Formula  Space group  Case  Method  Remark  Result  experiment
SnPb₄S₅  I4/mmm  on the lattice of Pb4SnSe5  DFT-PBEsol  -  calculated band gap 0.23 eV  unstrained Pb0.8Sn0.2S (alloy, Pnma): band gap = 1.22 eV (295 K, diffuse reflectance)
ordered CsCaCl₂.₅Br₀.₅  Cmmm  -  LDA (VWN)  doubtful  hole mass (harmonic mean over directions) 1.629 m_e  -
GaB₃N₂Sb₂  R3m  -  rev-vdW-DF2  -  density of states within about 0.2 eV of the Fermi level 0.134 states/eV per atom  -
MoN  P6₃/mmc  -  DFT (LDA)  without LO-TO splitting  highest zone-center phonon frequency 628 cm⁻¹  -
Al4Te2SeS  Cm  -  DFT-PBEsol  -  calculated band gap 0.00 eV  -
tetragonal BaTiO3  P4mm  on the lattice of PbTiO3  DFT-HSE06  -  calculated smallest direct gap 3.903 eV  unstrained BaTiO3 (tetragonal, P4mm): smallest direct gap = 3.13 eV (single crystal, 298 K, from k^2 extrapolation, optical absorption edge)
stannite SnZnCu₂S₄  -  -3% uniaxial strain along [001]  DFT-PBE  -  volume 20.3 Å³ per atom  unstrained SnZnCu2S4 (I-4): volume = 20.02 Å³/atom (293 K, diffraction)
SnVSe₄  -  sheet, +1.6% biaxial strain in its plane  DFT-PBE  doubtful  spin polarisation near the Fermi level 57.83 %; largest spin moment on one atom 0.871 μB  -